DFT results

When a neutral O interstitial in SnSi5Ge6 [P3m1] (36-atom host supercell, chemical potentials taken from the elemental phases) is calculated with RPBE (remark: doubtful: it includes the strain energy of another functional's geometry), the formation energy is -1.42 eV. We ran revPBE on the (111) surface of LaIn3 [Pm-3m] (10.8 Å film) and found that its density of states within about 0.2 eV of the Fermi level is 0.514 states/eV per atom. When the (010) surface of Ga3AlN3P [Cm] (6.7 Å film) is calculated with r2SCAN+rVV10, the surface energy is 1.11 J/m². When InAl4Sb5 [R3m] is calculated with PBE, the lattice constant a is 4.465 Å, the lattice constant c is 54.58 Å, the density is 4.397 g/cm³, the mean distance to the nearest neighbour is 2.707 Å and the shortest distance between two atoms is 2.683 Å. We ran PBE+D3(BJ) on a neutral vacancy on the O sublattice in hexagonal H2CdO2 (-1.6% biaxial strain in the (0001) plane of the ordered structure, 45-atom supercell) and found that its mean outward shift of the defect site's first shell of neighbours is -1.223 Å and its largest shift of a host atom is 1.223 Å. When a neutral vacancy on the Ca sublattice in K3Ca2SbO6 [Fddd] (24-atom host supercell, chemical potentials taken from the elemental phases) is calculated with PBEsol, the formation energy is 8.69 eV. When a neutral vacancy on the Pt sublattice in K2PtBr4 [P4/mmm] (biaxial ε∥ = +2.4%, (001) plane in the ordered lattice's basis, cell size 28 atoms, μi at pure-element values) is calculated with AM05 (remark: doubtful: it includes the strain energy of another functional's geometry), the formation energy is 1.75 eV. When Ga substituting for Si (next to 2 Nb, 5 Si and 3 W) in NbWSi4 [C2/m] (4.17% Ga) is calculated with PBE, the density of states within about 0.4 eV of the Fermi level is 0.282 states/eV per atom. When Mn2S3O [Pmn21] is calculated with PBEsol (remark: not the ground state), the formation energy is -0.75 eV per atom. When ScN (Fm-3m) is measured, the volume is 10.94 Å³/atom (diffraction). When cubic ScN is calculated with PBE, the volume is 11.5 Å³ per atom. When WMoS4 [Pmmn] is calculated with PBE+D3(BJ), the formation energy is -0.99 eV per atom. We ran PET-MAD-S 1.6 (machine-learned potential) on the (11-20) MgZnO2 surface [P3m1] (4.9 Å thick layer) and found that its surface energy is 1.39 J/m². When a sheet of 1T-HfS2 (thickness of 2 layers) is calculated with LDA, the ionization potential is 6.37 eV. Experiment gives HgS (F-43m) an optical gap of 0.54 eV (film, absorption edge from transmission and reflection). We ran PBEsol+D3(BJ) on beta-HgS [F-43m] and found that its calculated band gap is 0.00 eV. When the (10-10) surface of TaMoN2 [P-3m1] (7.5 Å film) is calculated with PBE, the surface energy is 2.02 J/m². We ran PBE on N substituting for O (6-fold site) in SrCu2O3 [Pmmn] (16.7% N) and found that its density of states within about 0.4 eV of the Fermi level is 0.382 states/eV per atom.